Fe4 Ge1 Si3 in Im-3m by MACE-MPA-0 (machine-learned potential) => formation enthalpy -0.35 eV atom⁻¹
Li2TiF6 (lithium hexafluorotitanate) in P-31m by DFT-HSE06 => formation enthalpy -3.40 eV atom⁻¹
K2 Sc1 Te8 Y1 in P422 by DFT (LDA) => formation enthalpy -0.92 eV atom⁻¹
Mg1 Pb7 S1 Se7 in Cm by DFT-r2SCAN => formation enthalpy -0.76 eV atom⁻¹
S2 Sc3 Se1 in Immm by SevenNet-0 (machine-learned potential) => formation enthalpy -1.80 eV atom⁻¹
Ta4Mo3 in C2/m by DFT-PBEsol => formation enthalpy -0.17 eV atom⁻¹
Cu3 Ni4 in I4/mmm by DFT-PBEsol => formation enthalpy 0.02 eV atom⁻¹
Al6 Se3 Te5 in Pm by r²SCAN+D3(BJ) (remark: doubtful: it includes the strain energy of another functional's geometry) => formation enthalpy -0.53 eV atom⁻¹
As1 Cu1 Zn1 in F-43m by r²SCAN+rVV10 => formation enthalpy -0.07 eV atom⁻¹
Mn1 Pd6 Pt2 in C2/m by DFT-r2SCAN (remark: not the ground state) => formation enthalpy -0.21 eV atom⁻¹
Br6 K1 Na1 Te1 in P312 by DFT-r2SCAN => formation enthalpy -1.19 eV atom⁻¹
Al5 As2 N3 in C2 by DFT-PBEsol => formation enthalpy -0.82 eV atom⁻¹
Ag3 Hf3 Pt2 in P-62m by r²SCAN-L => formation enthalpy -0.50 eV atom⁻¹
SrBe2N2 in I4/mcm by DFT-PBEsol => formation enthalpy -1.13 eV atom⁻¹
YNiSiN in P4/nmm by DFT (LDA) (remark: doubtful: it includes the strain energy of another functional's geometry) => formation enthalpy -1.36 eV atom⁻¹
Cu2 Pt7 in P-31m by MS2 (remark: doubtful: it includes the strain energy of another functional's geometry) => formation enthalpy -0.07 eV atom⁻¹
Ag2 Pd1 Sc3 in P4/mmm by r²SCAN-L (remark: doubtful: it includes the strain energy of another functional's geometry) => formation enthalpy -0.43 eV atom⁻¹
14H-PbI2 in P3m1 by PET-OMat-S (machine-learned potential) (remark: doubtful: it includes the strain energy of another functional's geometry) => formation enthalpy -0.79 eV atom⁻¹; vs measured: PbI2 (P-3m1): formation enthalpy -175 kJ/mol
Ge5 S1 Se3 Sn1 Te2 in Cm by DFT (LDA) (remark: doubtful: it includes the strain energy of another functional's geometry) => formation enthalpy -0.26 eV atom⁻¹
As4 B2 In3 P1 in Imm2 by r²SCAN+SOC (remark: doubtful: it includes the strain energy of another functional's geometry) => formation enthalpy 0.04 eV atom⁻¹
I6 Mg1 Pb2 in C2/m by SCAN+rVV10 (remark: doubtful: it includes the strain energy of another functional's geometry) => formation enthalpy -1.06 eV atom⁻¹
Cd1 Cl6 Sn1 in R-3 by DFT-PBEsol => formation enthalpy -1.01 eV atom⁻¹
Ag1 Ba2 in P-3m1 by DFT-r2SCAN => formation enthalpy -0.12 eV atom⁻¹
six-layer hexagonal barium ruthenate by optPBE-vdW => formation enthalpy -2.05 eV atom⁻¹